Simulation summary

Q: What does EAM (force field) give for L12 Pd₃Fe?
A: The bulk modulus B is 197 GPa.
As measured, it has a bulk modulus of 183 GPa (atomically ordered cubic (Cu3Au type), high-pressure powder neutron diffraction).

Task: estimate the DFT (PBE) result for LiBiO₃ (space group R3̄c) (remark: doubtful).
Answer: reciprocal of the direction-averaged inverse hole effective mass 2.997 mₑ

Task: estimate the DFT-LDA result for Ga₅Al₃Se₆S₂ (space group P3m1).
Answer: computed band gap Eg 0.9 eV

Task: estimate the GFN1-xTB (tight binding) result for GaN.
Answer: elastic tensor component C44 42.47 GPa, Poisson's ratio (Voigt–Reuss–Hill average) 0.271, empirical-model Hv 7.992 GPa, vL (polycrystal) 5.601 km s⁻¹, transverse wave speed cT in a polycrystalline solid 3.141 km s⁻¹ and Debye temperature from elastic wave velocities 443.1 K
Measurements on it find a C44 of 105 GPa (298 K), a Poisson's ratio of 0.23 (biaxial strain, survey of literature data, x-ray lattice strain), a microindentation hardness of 10.2 GPa (wurtzite), a longitudinal speed of sound of 8 km/s (wurtzite), a transverse speed of sound of 4.44 km/s (from the single-crystal elastic constants) and a Debye temperature of 600 K (wurtzite).

Task: estimate the DFT-LDA result for Ga₃AlAs₄ (space group Pmm2).
Answer: computed band gap Eg 0.9 eV
Measurements on Ga0.75Al0.25As (alloy, F-43m) find a band gap of 1.81 eV (film, 300 K, direct, reflectivity).

Q: What does DFT (PBE) give for CuPt-ordered InGaAs2 (space group R3m) (-1.5% biaxial strain in the (0001) plane) (remark: without LO-TO splitting)?
A: The highest phonon wavenumber at q = 0 (without LO–TO splitting) is 240 cm^-1.

Task: estimate the DFT (PBEsol) result for Ca₂Au₂Pb (space group P4/mbm) (-1% strain applied along the [110] axis).
Answer: volume per atom 24 A^3/atom
Measurements on unstrained Ca2Au2Pb (P4/mbm) find a volume of 24.72 Å³/atom (293 K, diffraction).

Q: What does DFT (PBEsol) give for wurtzite MgTe?
A: The elastic tensor component C33 is 56.20 GPa, the elastic tensor component C44 is 9.84 GPa, the Poisson's ratio (Voigt–Reuss–Hill average) is 0.362, the vL (polycrystal) is 3.688 km s⁻¹, the transverse wave speed cT in a polycrystalline solid is 1.717 km s⁻¹ and the Debye temperature from elastic wave velocities is 178.8 K.

Task: estimate the DFT (PBE) result for MnO (space group R3̄m).
Answer: maximum spin magnetic moment on a single atom 4.216 μB
In the lab, it shows an ordered moment of 4.7 μB (NaCl type, rhombohedrally distorted, for Mn).

Q: What does SevenNet-l3i5 (machine-learned potential) give for NbAs (space group I4₁md) (+2.4% strain applied along the [001] axis) (remark: without LO-TO splitting)?
A: The highest phonon wavenumber at q = 0 (without LO–TO splitting) is 241 cm^-1.
Measurements on unstrained NbAs (non-centrosymmetric body-centred tetragonal (NbAs type), I41md) find a highest zone-centre phonon of 268.2 cm⁻¹ (single crystal, 300 K, polarized micro-Raman).

Task: estimate the DFT (PBEsol) result for CsCdAs₃O₆ (space group R3).
Answer: calculated density 4.296 g/cm3, mean NN distance 1.907 Å, unit-cell parameter a 9.737 Å, unit cell dimension c 7.995 Å and average of the 2 shortest interatomic distances from the As site 1.765 Å

Q: What does rSCAN give for NiHgPb₄ (space group I422)?
A: The electronic density of states near the Fermi level (within about 0.2 eV) is 0.471 states/eV per atom.

Q: What does Stillinger-Weber (force field) give for Hg₅SeTe₄ (space group Imm2)?
A: The G_VRH is 14.96 GPa, the Hill Young's modulus EH is 40.29 GPa, the Poisson's ratio (Voigt–Reuss–Hill average) is 0.347, the vL (polycrystal) is 2.799 km s⁻¹, the transverse wave speed cT in a polycrystalline solid is 1.356 km s⁻¹ and the Debye temperature from elastic wave velocities is 142.2 K.

Task: estimate the HSE06@PBE result for a two-dimensional structure of Sn₂SSe (with the lattice vectors of Ge₂SSe) (remark: doubtful).
Answer: IP 4.5 eV

Q: What does DFT (PBEsol) give for anti-ReO3 Cu₃N?
A: The wavenumber of the lowest-lying optical phonon at the Brillouin zone centre (negative if imaginary) is 89.14 cm^-1.

Task: estimate the PET-OMat-S (machine-learned potential) result for PbMgSeTe (space group R3m).
Answer: bulk modulus B 44 GPa